Calculated properties

| Formula | Space group | Theory | Result | experiment |
|---|---|---|---|---|
| tetragonal calcium hafnium oxide | P4/mbm | HSE06 | calculated minimum direct energy gap 5.27 eV; calculated Eg (with SOC) 5.16 eV; calculated minimum direct band gap with spin-orbit coupling 5.16 eV | - |
| trigonal C₆H₁₅NO₄ | P3̄ | HSE06 | calculated minimum direct energy gap 7.39 eV; calculated Eg (with SOC) 7.26 eV | - |
| PbS | P63/mmc | HSE06 | calculated minimum direct energy gap 1.93 eV; calculated Eg (with SOC) 1.15 eV; calculated minimum direct band gap with spin-orbit coupling 1.15 eV | PbS (NaCl type, Fm-3m): band gap = 0.42 eV; PbS (rocksalt, Fm-3m): smallest direct gap = 0.41 eV (300 K, direct) |
| monoclinic Cs₄AmO₄ | C2/m | HSE06 | calculated minimum direct energy gap 1.85 eV | - |
| tetragonal LiEuBr₄ | I4₁/a | HSE06 | calculated minimum direct energy gap 0.63 eV | - |
| cubic Fr₂NaCmCl₆ | Fm3̄m | HSE06 | calculated minimum direct energy gap 6.20 eV; calculated Eg (with SOC) 5.70 eV | - |
| K2SiSe3 | C2/m | r2SCAN+rVV10 | calculated minimum direct energy gap 2.32 eV | - |
| rhombohedral Tl₃HfF₇ | R3m | HSE06 | calculated minimum direct energy gap 4.56 eV; calculated Eg (with SOC) 4.19 eV; calculated minimum direct band gap with spin-orbit coupling 4.43 eV | - |
| trigonal Np₂H₂SeS | P3̄m1 | r2SCAN | calculated minimum direct energy gap 0.39 eV; calculated Eg (with SOC) 0.21 eV | - |
| triclinic C₁₂H₆F₂N₂O₂ | P1̄ | HSE06 | calculated minimum direct energy gap 3.90 eV; calculated Eg (with SOC) 3.78 eV | - |
| triclinic RbCoMnCl₆ | P1 | r2SCAN+U+rVV10 | calculated minimum direct energy gap 0.76 eV | - |
| TlCaScBr6 | P-31c | r2SCAN+rVV10 | calculated minimum direct energy gap 3.05 eV; calculated Eg (with SOC) 2.87 eV | - |
| V(CN2)F | Cmcm | HSE06 | calculated minimum direct energy gap 2.92 eV | - |
| Ca2H3Br | P-3m1 | HSE06 | calculated minimum direct energy gap 2.84 eV; calculated Eg (with SOC) 2.54 eV | - |
| Hf2ON2 | P1 | r2SCAN | calculated minimum direct energy gap 2.53 eV; calculated Eg (with SOC) 2.43 eV | - |
| triclinic Hg₂CdO₂(SO₄) | P1̄ | HSE06 | calculated minimum direct energy gap 3.25 eV; calculated Eg (with SOC) 3.11 eV; calculated minimum direct band gap with spin-orbit coupling 3.25 eV | - |
| ScPSe4 | P-1 | HSE06 | calculated minimum direct energy gap 1.82 eV; calculated Eg (with SOC) 1.73 eV | - |
| Ba2ZnSnS5 | Cmc21 | HSE06 | calculated minimum direct energy gap 1.48 eV; calculated Eg (with SOC) 1.47 eV; calculated minimum direct band gap with spin-orbit coupling 1.47 eV | - |
| K2YSbTe4 | P2/m | HSE06 | calculated minimum direct energy gap 1.82 eV; calculated Eg (with SOC) 1.61 eV; calculated minimum direct band gap with spin-orbit coupling 1.61 eV | - |
| triclinic Sr₆Nb₂O₁₁ | P1 | HSE06 | calculated minimum direct energy gap 5.12 eV; calculated Eg (with SOC) 5.05 eV | - |
| triclinic C₇H₇BBr₂O₄ | P1̄ | HSE06 | calculated minimum direct energy gap 3.47 eV; calculated Eg (with SOC) 3.43 eV | - |
| orthorhombic Y₃TaO₇ | Cmcm | HSE06 | calculated minimum direct energy gap 5.27 eV; calculated Eg (with SOC) 5.07 eV; calculated minimum direct band gap with spin-orbit coupling 5.20 eV | - |
| rhombohedral Ga₂GeAt₆ | R3 | r2SCAN+rVV10 | calculated minimum direct energy gap 1.57 eV; calculated Eg (with SOC) 1.08 eV; calculated minimum direct band gap with spin-orbit coupling 1.08 eV | - |
| PdP2 | Pa-3 | HSE06 | calculated minimum direct energy gap 1.09 eV; calculated Eg (with SOC) 0.36 eV | PdP2 (C2/c): band gap = 0.65 eV |
| C17H12Cl2FeO | P-1 | HSE06 | calculated minimum direct energy gap 3.31 eV; calculated Eg (with SOC) 3.28 eV | - |
| monoclinic Cs₂CuAsO₄ | P2₁/m | r2SCAN | calculated minimum direct energy gap 2.61 eV | - |
| Pb4Ti3TeO13 | R3m | HSE06 | calculated minimum direct energy gap 3.21 eV; calculated Eg (with SOC) 2.26 eV; calculated minimum direct band gap with spin-orbit coupling 3.07 eV | - |
| tetragonal Cs₂RbCr₂Br₇ | I4/mmm | HSE06 | calculated minimum direct energy gap 0.67 eV | - |
| orthorhombic HgH₂SeBr₂ | Cmc2₁ | HSE06 | calculated minimum direct energy gap 3.10 eV; calculated Eg (with SOC) 2.85 eV; calculated minimum direct band gap with spin-orbit coupling 2.98 eV | - |
| orthorhombic CsSc(SeO₃)₂ | Pnma | HSE06 | calculated minimum direct energy gap 5.89 eV; calculated Eg (with SOC) 5.86 eV | optical gap = 5.2 eV (298 K, UV-vis diffuse reflectance) |
| rhombohedral KLi₂SbCl₆ | R3̄ | HSE06 | calculated minimum direct energy gap 4.20 eV; calculated Eg (with SOC) 4.04 eV; calculated minimum direct band gap with spin-orbit coupling 4.06 eV | - |
| rhombohedral SrGa₂I₆ | R3 | HSE06 | calculated minimum direct energy gap 3.51 eV; calculated Eg (with SOC) 3.31 eV; calculated minimum direct band gap with spin-orbit coupling 3.40 eV | - |